When Cu₁₅IrB₁₆S₃₂ (No. 81) is calculated with r2SCANh, the cell volume per atom is 14.1 A^3/atom.
We ran r2SCAN meta-GGA on HgZn₃ (No. 194) and found that its cell volume per atom is 17.2 A^3/atom.
When HfP2S6 (P42/m) is calculated with r2SCAN+rVV10, the cell volume per atom is 23.4 A^3/atom.
We ran r2SCANh on Cu₃Ge₂Nb₂O₁₂ (No. 201) and found that its cell volume per atom is 10.3 A^3/atom.
We ran r2SCAN+rVV10 on caesium arsenide (No. 185) and found that its cell volume per atom is 45.4 A^3/atom. As measured, Cs3As (P63cm) has a volume of 46.77 Å³/atom (293 K, diffraction).
We ran r2SCAN meta-GGA on niobium(V) oxide (No. 15) and found that its cell volume per atom is 14.0 A^3/atom. In experiments on Nb2O5 (I4/mmm), the volume is 14.29 Å³/atom (diffraction).
When WB2 (R-3m) is calculated with r2SCAN meta-GGA, the cell volume per atom is 9.5 A^3/atom. Experiment gives WB2 (P6/mmm) a volume of 8.03 Å³/atom (diffraction).
When FeTh₈Ru₇Te₈ (No. 216) is calculated with r2SCAN+rVV10, the cell volume per atom is 24.3 A^3/atom.
When Hf₂CS₂ (No. 164) is calculated with r2SCAN meta-GGA, the cell volume per atom is 18.6 A^3/atom.
When Ag₂₄TaO₄(PO₄)₇ (No. 197) is calculated with r2SCANh, the cell volume per atom is 13.8 A^3/atom.
When MgHf₂B₃ (No. 164) is calculated with r2SCAN meta-GGA, the cell volume per atom is 13.0 A^3/atom.
We ran r2SCAN+rVV10 on tellurium dioxide (No. 88) and found that its cell volume per atom is 20.0 A^3/atom. As measured, TeO2 (P41212) has a volume of 14.66 Å³/atom (diffraction).
When neodymium(III) oxide (No. 167) is calculated with HSE06 hybrid DFT, the cell volume per atom is 16.6 A^3/atom. As measured, Nd2O3 (P321) has a volume of 15.35 Å³/atom (diffraction).
We ran r2SCAN meta-GGA on Hf₃Ta₃Sn₂C₄ (No. 164) and found that its cell volume per atom is 14.8 A^3/atom.
We ran r2SCAN meta-GGA on YCr₄Ga₈ (No. 139) and found that its cell volume per atom is 16.2 A^3/atom.
When Bi2SnS4 (R-3m) is calculated with r2SCAN meta-GGA, the cell volume per atom is 26.6 A^3/atom.